Calculated properties

- RuOF2 (Immm): HSE06 clamped-ion dielectric permittivity ε(∞) 13.4, n 3.66, birefringence δ 4.229, below-gap reflectance 0.326, optical polarizability 9.16 Å³ per formula unit
- Na3BiMg2O6 (C2/m): HSE06 clamped-ion dielectric permittivity ε(∞) 3.25, n 1.80, birefringence δ 0.142, below-gap reflectance 0.082, optical polarizability 14.1 Å³ per formula unit
- β-TeO2: r2SCAN and r2SCAN+rVV10 clamped-ion dielectric permittivity ε(∞) 4.54, ionic dielectric constant 8.85, n 2.13, birefringence δ 0.381, below-gap reflectance 0.130, optical polarizability 5.92 Å³ per formula unit [experiment: refractive index = 2.18 (tellurite, orthorhombic, at 671 nm), size of the birefringence = 0.35 (tellurite, single crystal, at 671 nm); TeO2 (alpha, tetragonal paratellurite, P41212): electronic permittivity = 5.38 (single crystal, along c, 300 K, FT-IR reflectance)]
- Ba2HoInSe5 (Cmc21): HSE06 clamped-ion dielectric permittivity ε(∞) 5.92, n 2.43, birefringence δ 0.086, below-gap reflectance 0.174, optical polarizability 39.4 Å³ per formula unit